| Formula | Space group | Case | Functional | Remark | Result | measured |
|---|---|---|---|---|---|---|
| BaMg2O3 | #71 | under an applied pressure of 4 GPa | GGA-PBEsol | - | lowest optical-branch frequency at the BZ center (negative for an imaginary mode) 115.5 cm-1; mean clamped-ion dielectric constant 3.877; directionally averaged long-wavelength refractive index 1.969 | - |
| TaAl2F8 | #12 | - | r2SCAN+rVV10 | doubtful: two programs disagree under rVV10 | lattice parameter a 12.38 Å | - |
| CaBiO3 | #146 | - | GGA-PBEsol | - | harmonic mean of the directional hole effective masses 2.093 m0; VRH shear modulus G 43.18 GPa; Hill-averaged Young's modulus 113.0 GPa; single-crystal elastic constant C11 175.2 GPa; single-crystal elastic constant C12 94.36 GPa | - |
| Cr3Si-type Nb3Si | - | - | LDA | - | volume 16 Å3/atom | Nb3Si (Pm-3m): volume = 18.79 Å³/atom (diffraction) |
| MgSnF6 | #148 | - | HSE | - | theoretical minimum direct band gap 5.926 eV | - |
| AgYS2 | #141 | - | optB88-vdW | - | lowest optical-branch frequency at the BZ center (negative for an imaginary mode) -38.18 cm-1 | - |
| ordered Cs0.5K0.5CdAs0.5P0.5 | #12 | - | r2SCAN+D3(BJ)-ATM | - | harmonic mean of the directional hole effective masses 0.103 m0; ΔE_mix vs. P-3m1 CsKCd2P2 and P-3m1 CsKCd2As2 1.307 meV/atom | - |
| Sr5Al | #155 | - | MS-B86bl | doubtful: it includes the strain energy of another functional's geometry | ΔH_f 0.2 eV per atom | - |
| PtAg | #59 | - | r2SCAN+SOC | - | volume 16 Å3/atom | - |
| ordered CdTe0.75Se0.25 | #38 | - | RS-DDH | - | theoretical band-gap energy 1.4 eV | - |
| MgVO3 | Cmcm | - | r²SCAN | - | volume 14 Å3/atom | MgVO3 (Cmmm): volume = 13.88 Å³/atom (diffraction) |
| Ti2NbIn | P4/mmm | - | GGA-PBEsol | - | product of resistivity and electron mean free path, averaged over directions 9.952 10⁻¹⁶ Ω m²; resistivity–mean free path product in the basal plane 7.997 10⁻¹⁶ Ω m²; bulk resistivity × MFP, c direction 19.47 10⁻¹⁶ Ω m²; ν_H 0.303; v_L (polycrystal) 5.224 km s⁻¹; S-wave velocity of the polycrystalline material 2.777 km s⁻¹ | - |
| CaFI | #129 | - | GGA-PBEsol | - | single-crystal elastic constant C33 14.63 GPa; single-crystal elastic constant C44 7.87 GPa; ν_H 0.208; v_L (polycrystal) 2.974 km s⁻¹; S-wave velocity of the polycrystalline material 1.807 km s⁻¹; Debye temperature Θ_D from the average sound velocity 206.7 K | - |
| MoN2 | #194 | +0.8% uniaxial deformation along [1-100] | LDA | - | strain-induced change in total energy 0.899 meV/atom; uniaxial normal stress (compression negative) 3.854 GPa | - |
| PbSO | #18 | - | rev-vdW-DF2 | doubtful: it includes the strain energy of another functional's geometry | ΔH_f -0.7 eV per atom | - |
| ordered Ta1.5Nb0.5CN | #25 | - | r²SCAN | - | ΔH_f -0.8 eV per atom | - |
| In2AlBP4 | Amm2 | - | HISS | - | theoretical minimum direct band gap 1.309 eV | - |
| theta-Al2O3 | C2/m | at 1.5 GPa | r²SCAN | - | lowest optical-branch frequency at the BZ center (negative for an imaginary mode) 200.6 cm-1; Tr(κ_L)/3 at 300 K 41.65 W m⁻¹ K⁻¹; lattice thermal conductivity (κ_xx + κ_yy + κ_zz)/3 at 300 K with one isotope per element 41.73 W m⁻¹ K⁻¹ | Al2O3 (phase not stated) at ambient pressure: thermal conductivity = 40 W/(m K) (single crystal, 300 K) |
| ordered Cd0.2Zn0.8Te | #156 | biaxial ε_∥ = +2%, (0001) plane | PET-OMat-S (machine-learned potential) | - | volume 32 Å3/atom | - |
| Ba3S2Te | P-3m1 | - | PET-OMAD-S (machine-learned potential) | - | B_0 39 GPa | - |
| AlBN2 | #26 | biaxial ε_∥ = -1.2%, (100) plane | WC | - | theoretical band-gap energy 4.3 eV | - |
| HfPtNiCu | #47 | - | SevenNet-0 (machine-learned potential) | - | volume 15 Å3/atom | - |
| SrCuSi | #194 | - | r2SCAN+SOC | doubtful: the average over energy may be far from the value at the Fermi level itself, and can even change the other way | D(E) averaged from about 0.2 eV below to about 0.2 eV above E_F 0.642 states/eV per atom | - |
| Ag2ZnSiSTe3 | Cm | - | r²SCAN | - | theoretical band-gap energy 0.5 eV | - |
| CsKTe | #216 | - | PET-OMat-S+D3(BJ) (machine-learned potential) | - | B_0 13 GPa | - |
| Pb4SnS4Se | #166 | biaxial ε_∥ = -2%, (0001) plane | GAM | - | lowest optical-branch frequency at the BZ center (negative for an imaginary mode) -67.53 cm-1 | - |
| La2Fe2Al2C | #12 | - | r2SCAN+rVV10 | - | ΔH_f -0.2 eV per atom | - |
| Zn3Si2GeP6 | #5 | - | r²SCAN | - | ΔH_f -0.3 eV per atom | - |
| TiAuIn | #216 | - | GGA-PBEsol | doubtful | static ε_r 31 | - |
| Ta2Pd | #139 | - | BEEF-vdW | - | lowest optical-branch frequency at the BZ center (negative for an imaginary mode) 89.50 cm-1 | - |
| CaCu2SiSe4 | I-42m | on the lattice of CaCu2SiS4 | r²SCAN | without LO-TO splitting | highest phonon wavenumber at q = 0 (without LO–TO splitting) 487 cm-1 | - |
| Hf4O2AsTe | #187 | - | BEEF-vdW | - | volume 17 Å3/atom | - |